Computed values

NbMoSi4 (Cmme); r²SCAN; atomic volume 14 Å^3/atom
Pt2Ni2GeSi3 (Pm); PET-OMat-S (machine-learned potential); E_form -0.5 eV per atom
WMoS4, sheet, -0.5% biaxial strain in its plane; GFN1-xTB (tight binding); strain energy 0.578 meV atom⁻¹; average in-plane stress σ2D (+ tensile, − compressive) -0.627 N/m
NbMo2ReS8 (Imm2); DFT-LDA; theoretical min. direct gap 1.490 eV
GaAlO3 (Cm); vdW-DF2; theoretical min. direct gap 2.618 eV [measured: GaAlO3 (alloy, R-3c): band gap = 6.45 eV (film, XPS energy-loss onset)]
Ba2HfZrO6 (P4/mmm); GGA-PBEsol; cell length a 4.164 Å; c lattice constant 8.330 Å; ρ 7.363 g/cm³; mean distance to the closest neighbouring atom 2.249 Å; minimum first-shell coordination distance d_min of Ba 2.938 Å; maximum distance from Ba to its first-shell neighbors 2.951 Å
TaSi3C4 (P3m1); GFN1-xTB (tight binding); atomic volume 12 Å^3/atom
Al5B2P7 (Imm2), (001) biaxial strain, ε = +3%; GGA-PBEsol; hole effective mass (harmonic mean over directions) 0.311 m₀; strain energy 15.32 meV atom⁻¹; average of the two in-plane principal stresses (tension taken as positive) 4.509 GPa
Ba3O2S (I4/mmm); HSE06@PBE; theoretical min. direct gap 3.120 eV
Pd2PtCo3O6 (C2/m); GGA-PBEsol; density of states within about 0.4 eV of the Fermi energy 0.288 states/eV per atom
TiGeSi (P2), 4 GPa; PET-OMat-S (machine-learned potential); atomic volume 15 Å^3/atom
BaHg2Si2Se7 (Pc); GGA-PBEsol; E_form -0.6 eV per atom
Gd6Al23B (I4/mmm); PBE+U; magnetization M 0.0 μB per atom
hcp Pd (P63/mmc); GGA-PBEsol; cell length a 2.719 Å; c lattice constant 4.559 Å; ρ 12.10 g/cm³; mean distance to the closest neighbouring atom 2.719 Å; minimum first-shell coordination distance d_min of Pd 2.719 Å; maximum distance from Pd to its first-shell neighbors 2.768 Å [measured: Pd (Fm-3m): density = 12 g/cm³ (near STP)]
zinc blende GaSb, (110) biaxial strain, ε = +2.4%; r²SCAN; strain energy 11.16 meV atom⁻¹; average of the two in-plane principal stresses (tension taken as positive) 2.549 GPa
BeCl2 (P-3m1), +1.6% strain applied along the [1-100] axis; PET-OMAD-S+D3(BJ) (machine-learned potential); atomic volume 17 Å^3/atom [measured: unstrained BeCl2 (Ibam): volume = 22.58 Å³/atom (diffraction)]
Sc3Al2N5 (C2/m), (100) biaxial strain, ε = -4.5%; PET-MAD-S 1.6 (machine-learned potential); strain energy 70.72 meV atom⁻¹; average of the two in-plane principal stresses (tension taken as positive) -26.81 GPa
SnGeO4 (Cmmm), at 5 GPa; rev-vdW-DF2; theoretical min. direct gap 0.629 eV
calcite-type ScBO3; PET-OMat-S (machine-learned potential); Hill-averaged shear modulus GH 77.86 GPa; VRH-averaged elastic modulus E 200.6 GPa; C11 322.6 GPa; C12 118.9 GPa; C13 98.21 GPa; C33 193.9 GPa
Pb2BiTaO6 (Amm2); r2SCAN+rVV10; electron effective mass 0.57 m₀
Ca2CdSnS4 (P4/mmm); DFT-LDA; atomic volume 22 Å^3/atom
ScHf3 (P63/mmc), -1.6% uniaxial strain along [0001]; GGA-PBE; mean transverse strain ε_trans 0.398 %
rhombohedral Al4C3, (0001) biaxial strain, ε = +4.5%; PET-MAD-S 1.6+D3(BJ) (machine-learned potential); lowest ω_opt(Γ) (< 0 if imaginary) 174.3 cm⁻¹
Li2TaNbO6 (C2/m); RPBE (remark: doubtful: it includes the strain energy of another functional's geometry); energy relative to the ordered C2 structure -0.977 meV atom⁻¹
Be2YN2Cl (P-6m2); GGA-PBE; ρ 3.971 g/cm³; mean distance to the closest neighbouring atom 2.012 Å; cell length a 3.124 Å; c lattice constant 8.430 Å; mean Y-site bond distance (CN = 6) 2.373 Å
MgSiNSb (P3m1), +2% uniaxial strain along [0001], other dimensions held; RPBE; lowest ω_opt(Γ) (< 0 if imaginary) 116.5 cm⁻¹
Co7Rh (Amm2); MACE-MPA-0 (machine-learned potential); atomic volume 11 Å^3/atom
Ge3SiO8 (C2/m), -2.4% uniaxial strain along [100]; GGA-PBEsol; strain energy 3.446 meV atom⁻¹; uniaxial stress (tension positive) -5.101 GPa
MnCl2 (C2/m); optB88-vdW; magnetization M 0.0 μB per atom
Ge4SSeTe2, sheet; HSE06@PBE; ionization energy 4.6 eV
MnPS3 (C2/m), (001) biaxial strain, ε = +0.8%; DFT-LDA; max. atomic spin moment ms 4.176 Bohr magnetons [measured: unstrained MnPS3 (C2/m): ordered moment = 4.43 μB (for Mn, by neutron diffraction)]
YSc3AlInN6 (Pmm2), +0.8% uniaxial strain along [100]; MACE-MPA-0 (machine-learned potential); atomic volume 12 Å^3/atom